Calculated properties

Task: estimate the DFT (PBEsol) result for GaMo4S8 (F-43m).
Answer: atomic volume 17.4 Å^3/atom
Experiment gives GaMo4S8 (F-43m) a volume of 17.77 Å³/atom (diffraction).

Task: estimate the HSE06+D3 result for antifluorite Mg₂Sn.
Answer: isotropic modulus of rigidity 38.9 GPa, isotropic modulus of elasticity E 93.1 GPa, isotropic Poisson's ratio 0.198, stiffness matrix element C11 94.9 GPa, stiffness matrix element C12 29.6 GPa and stiffness matrix element C13 29.6 GPa
When Mg2Sn (Fm-3m) is measured, the shear modulus is 34.2 GPa (single crystal, isotropic average of measured single-crystal elastic constants), the C11 is 82.4 GPa (300 K) and the C12 is 20.8 GPa (300 K).

Task: estimate the r2SCAN0 result for beta-RuP4 (P-1).
Answer: calculated minimum direct band gap 3.00 eV
Measurements on it find a band gap of 0.64 eV (h, triclinic, powder, 400 to 550 K, thermal gap, twice the resistivity activation energy, resistivity vs temperature).

Q: What does BEEF-vdW give for tetragonal BaC₂ (I4/mmm)?
A: The lattice parameter a is 4.420 angstrom and the lattice parameter c is 7.262 angstrom.
Experimentally, BaC2 (I4/mmm) has a = 4.41 Å (tI6).

Q: What does DFT (PBE) give for CsCl-type HfCo?
A: The heat of formation is -0.38 eV per atom.
Measurements on it find a formation enthalpy of -85.7 kJ/mol (by direct synthesis calorimetry).

Q: What does r2SCAN+rVV10 give for orthorhombic NdFeO₃ (remark: 4f moments left out)?
A: The spin moment at the Fe site is 3.79 μB.
Experiment gives it an ordered moment of 4.57 μB (orthorhombic perovskite, powder, for Fe, neutron diffraction).

Q: What does B3LYP give for alpha-Fe₂O₃ (R3̄c)?
A: The calculated minimum direct band gap is 3.37 eV.
In experiments on it, the smallest direct gap is 2.58 eV (corundum, photoelectrochemical spectral response).

Task: estimate the BEEF-vdW result for MoB-type WB.
Answer: stiffness matrix element C33 573 GPa, stiffness matrix element C44 227 GPa and stiffness matrix element C66 254 GPa